Computed values

DFT (PBEsol) gives Au_Co in L12 TaCo₃ in Pm-3m, #221 (1 out of 24) an electronic density of states near the Fermi level (within about 0.4 eV) of 1.027 states/eV per atom. r2SCAN meta-GGA predicts that V_Si⁰ (6-fold site) in Sc₃Si₅ in P31m, #157 (24-atom host supercell) has an electronic density of states near the Fermi level (within about 0.4 eV) of 0.335 states/eV per atom. r²SCAN+SOC gives a neutral H interstitial in TaIr in P4/mmm (32-atom cell, Ta-rich) an E_f of 0.2 eV. rVV10 predicts that Ge₆SnSe₈ in R-3, #148 has a Voigt–Reuss–Hill shear modulus of 10.92 GPa, a modulus of elasticity (Hill average) of 28.94 GPa, a c11 of 63.19 GPa, a c12 of 17.71 GPa and a c13 of 17.45 GPa. HSE06 hybrid DFT gives Al_Cu⁰ in ordered Hf₀.₅Zr₀.₅PdCuAl in P-4m2, #115 (32-atom supercell, elemental reference states) (remark: doubtful: it includes the strain energy of another functional's geometry) an E_f of -0.1 eV. r²SCAN+D3(BJ)-ATM predicts that the (001) face of Cs₄RuO₄ in I4/m, #87 (5.9 Å slab) (remark: not the ground state) has a VBM depth below vacuum of 2.0 eV. DFT (PBEsol) predicts that N_O in KCdCO₃F in P-6c2, #188 (1 out of 18) (remark: doubtful) has a calculated max. energy gap near EF of 2.031 eV. Measurements on undoped KCdCO3F (P-6m2) find an optical gap of 5.46 eV (powder, UV-vis diffuse reflectance). DFT (PBEsol) gives the (010) face of Co₂AgCu₂Al₅ in Cm, #8 (6.0 Å slab) an electronic density of states near the Fermi level (within about 0.2 eV) of 0.563 states/eV per atom. HSE06 hybrid DFT predicts that Ta_Y in CsCl-type YAl (1 out of 16) has an electronic density of states near the Fermi level (within about 0.4 eV) of 0.430 states/eV per atom. BEEF-vdW gives the (10-10) face of HfCu₂Al in P6₃/mmc, #194 (10.8 Å slab) an electronic density of states near the Fermi level (within about 0.2 eV) of 0.531 states/eV per atom. r2SCAN meta-GGA predicts that the (100) face of ReCr₂O₆ in P4₂/mnm, #136 (9.0 Å slab) has a workfunction of 5.8 eV. r2SCAN meta-GGA gives CaNiIn₄ in Cmcm, #63 a heat of formation of -0.4 eV atom⁻¹.